DFT results

At the r2SCAN+U level, Cr<sub>2</sub>V<sub>7</sub>O<sub>10</sub> (P-1) shows a volume of 10 Å³ per atom. At the r2SCAN meta-GGA level, MgRh<sub>2</sub>Tl (Fm-3m) shows a volume of 16 Å³ per atom. According to r2SCAN meta-GGA, LuAuGe (Pnma) has a volume of 19 Å³ per atom. Measurements on LuAuGe (P63mc) find a volume of 19.68 Å³/atom (diffraction). According to DFT (PBE), ZrO<sub>2</sub> (Cmcm) has a volume of 23 Å³ per atom. Experiment gives ZrO2 (P21/c) a volume of 11.74 Å³/atom (diffraction). At the r2SCAN+rVV10 level, NiCr<sub>2</sub>S<sub>2</sub>Cl<sub>4</sub> (P-1) shows a volume of 20 Å³ per atom. At the DFT (PBE) level, LuPtSn (P-62m) shows a volume of 21 Å³ per atom. At the r2SCAN+U level, Li<sub>4</sub>CoPtO<sub>6</sub> (C2) shows a volume of 9 Å³ per atom. At the r2SCAN meta-GGA level, GdAgSn (P6<sub>3</sub>mc) shows a volume of 24 Å³ per atom.